Calculated properties

crystal, space group, case, experimental value, method, remark, "calculated direct gap Eg,dir [eV]"
Cs2SnPbCl3Br3, Pm, at 4.5 GPa, -, HSE06@PBE, -, 1.727
MgCdHg4O6, P3m1, -, -, B3LYP, "doubtful: the k-mesh, or the interpolation on it, may be too coarse", 0.507
monoclinic diniobium pentoxide (Nb2O5), P2/m, -, "Nb2O5 (orthorhombic, Pbam): band gap 3.5 eV", DFT (PBEsol), -, 2.477
monoclinic MgCd2ZnO4, Pm, -, -, GW (G₀W₀@PBE), -, 1.316
rhombohedral LiNbS3, R3c, ε_biax = -4.5% in the (0001) plane, -, PBE0@PBE, -, 2.443
hexagonal ordered Ge1.5Si1.5N4, P-6, -, -, PBE0@PBE, -, 5.506
rhombohedral K4BePAs, R3m, "+1.12% shear, axes [1-100] and [0001]", -, RPBE+D3, -, 1.212
monoclinic manganese thiophosphate (MnPS3), C2/m, -, band gap 3.0 eV (monoclinic), r2SCAN+rVV10, -, 1.973
monoclinic MgCd2SeTe2, Cm, +3% strain applied along the [010] axis, -, HSE06@PBE, -, 1.805
rutile SnO2, P42/mnm, -, band gap 3.7 eV (rutile), PBE0@PBE, -, 3.435
CsCl-type RbI, Pm-3m, -, "RbI (rocksalt, Fm-3m): band gap 6.1 eV", GW (G₀W₀@PBEsol), -, 5.545
Hf4S7Se, P3m1, -1.5% biaxial strain in the (0001) plane, -, DFT (LDA), -, 0.656
hexagonal copper monobromide (CuBr), P6_3/mmc, -, "CuBr (zinc blende, F-43m): band gap 3.05 eV (298 K)", PBE0, -, 2.437
trigonal HfSiC2, P3m1, in the unit cell of TiSiC2, -, DFT (PBEsol), -, 0.902
monoclinic ordered Ge0.5Si2.5N4, Pm, "+2.4% [001] uniaxial strain, lateral dimensions fixed", -, DFT (PBEsol), -, 3.852
hexagonal sodium bismuth disulfide (NaBiS2), P-6m2, in the unit cell of InBiS2, "NaBiS2 (alloy, Fm-3m): band gap 1.4 eV (nanostructure, optical absorption)", DFT (r2SCAN), -, 1.624
monoclinic In2GaAl3N6, Cm, ε_biax = -2.4% in the (001) plane, -, DFT (PBE), -, 1.581
orthorhombic ordered Ge0.5Si0.5O2, Cmmm, -, -, DFT (PBEsol), -, 3.119
cubic HfGeSi4N8, F-43m, -, -, GFN1-xTB (tight binding), -, 1.798
ordered TiS0.5Se1.5, -, "2D form, in the unit cell of Sn2SSe3", -, DFT (PBE), -, 0.468
cubic zinc monoxide (ZnO), F-43m, ε_biax = +2% in the (111) plane, "unstrained ZnO (zinc blende, F-43m): band gap 3.27 eV", GW (G₀W₀@PBE), -, 1.521
2H-copper(I) gallium oxide, -, -, "CuGaO2 (Pna21): band gap 1.47 eV (powder, diffuse reflectance absorption edge)", GW (G₀W₀@PBE), -, 2.930
monoclinic Zn6STe5, Cm, -, -, PW91, -, 0.719
monoclinic Sc2InAlN4, P2/m, "(001) plane strained biaxially by -1.5%, remaining dimensions unchanged", -, GW (G₀W₀@PBE), -, 2.624